Experiment gives TiTe2 (P-3m1) a band gap of 0 eV (metallic, no gap). titanium ditelluride (space group I4/mmm, no. 139) was studied in HSE06, where its theoretical bandgap equals 0.0 eV.
TiNbWAg (space group Pmmm) was studied in HSE06, where its theoretical bandgap equals 0.0 eV.
Hf4S7Te (space group Pm) was studied in r2SCAN+D3(BJ) (remark: doubtful: the gap is so narrow that the bands may be crossed or inverted), where its theoretical bandgap equals 0.0 eV.
Within HSE12, Y₂AsN (space group P4/mmm, no. 123) is found to have a theoretical bandgap of 0.0 eV.